Simulation summary

formula, space group, system, method, result, experiment
Hf4 S7 Se1, "R3m, #160", -, DFT (PBE), ΔH_f -1.54 eV per atom, -
Mg4TeSe3, R3m, -, revTPSS, volume per atom 28.3 Å³ per atom, -
Ga3AlN4 (gallium aluminum nitride), "P3m1, #156", -, DFT (PBE), lowest zone-center optical phonon frequency (negative if imaginary) 108.5 1/cm; ⟨ε_∞⟩ 5.536; long-wavelength index of refraction (isotropic average) 2.353; optical birefringence (extraordinary minus ordinary) 0.035, -
InCu2Sb (indium copper antimonide), "P-6m2, #187", -, DFT (PBE), volume per atom 19.4 Å³ per atom, -
α-lithium aluminium oxide, -, (11-20) plane strained biaxially by +1%, rigid-ion Morse (force field), volume per atom 8.1 Å³ per atom, "unstrained LiAlO2 (P41212): volume = 10.43 Å³/atom (345 K, diffraction)"
Ge1 Sb2 Te7 Y2, "P3m1, #156", (0001) plane strained biaxially by -3%, HSE06@PBE, computed smallest valence-to-conduction band gap at the same k-point 0.887 eV, -
Ge1 Mo1 Si5 W2, "Cm, #8", (001) plane strained biaxially by +3%, DFT (r2SCAN), a 8.107 Å; b-axis lattice constant 4.704 Å; c-axis lattice parameter 7.902 Å; mass density 8.684 g/cc; average distance from each atom to its closest neighbor 2.598 Å; shortest bond length from W to its first coordination sphere 2.569 Å, -
C5 Ge1 Si4, "I-4, #82", -, DFT-LDA, volume per atom 10.3 Å³ per atom, -